First-principles data

## ErPdSb (space group F$\bar{4}$3m)
DFT (r2SCAN) results
remark: without LO-TO splitting
highest-frequency Γ mode without LO–TO splitting: 145 cm⁻¹

## CdHg$_2$Zn$_2$Se$_5$ (space group R3m), on the lattice of CdHg2Zn2S5
Stillinger-Weber (force field) results
remark: without LO-TO splitting
highest-frequency Γ mode without LO–TO splitting: 355 cm⁻¹

## MgHfIrIn (space group F$\bar{4}$3m)
DFT (PBEsol) results
remark: without LO-TO splitting
highest-frequency Γ mode without LO–TO splitting: 266 cm⁻¹

## ScFeO$_3$ (space group Amm2)
DFT (r2SCAN) results
remark: not the ground state; without LO-TO splitting
highest-frequency Γ mode without LO–TO splitting: 691 cm⁻¹

## RbK2LaBr6 (space group R3)
WC results
remark: without LO-TO splitting
highest-frequency Γ mode without LO–TO splitting: 163 cm⁻¹

## BaIr2As2 (space group I4/mmm)
DFT (r2SCAN) results
remark: without LO-TO splitting
highest-frequency Γ mode without LO–TO splitting: 264 cm⁻¹

## Bi$_2$AsN (space group P4/mmm)
DFT (PBEsol) results
remark: without LO-TO splitting
highest-frequency Γ mode without LO–TO splitting: 154 cm⁻¹

## Li$_2$PbGeCl$_6$ (space group R3)
DFT (PBEsol) results
remark: without LO-TO splitting
highest-frequency Γ mode without LO–TO splitting: 288 cm⁻¹

## Mg2Ti2Pd (space group I4/mmm)
DFT (PBEsol) results
remark: without LO-TO splitting
highest-frequency Γ mode without LO–TO splitting: 258 cm⁻¹

## LaSbAs (space group P-6m2)
SevenNet-l3i5 (machine-learned potential) results
remark: without LO-TO splitting
highest-frequency Γ mode without LO–TO splitting: 109 cm⁻¹

## ZrSe3 (space group P21/m), -1% uniaxial strain along [010]
rVV10 results
remark: without LO-TO splitting
highest-frequency Γ mode without LO–TO splitting: 274 cm⁻¹
observed: unstrained ZrSe3 (monoclinic quasi-1D ZrSe3, P21/m): highest zone-centre phonon = 302 cm⁻¹ (300 K, Raman scattering)

## PdCu$_2$ (space group C2/m), at 2 GPa
EAM (force field) results
remark: without LO-TO splitting
highest-frequency Γ mode without LO–TO splitting: 254 cm⁻¹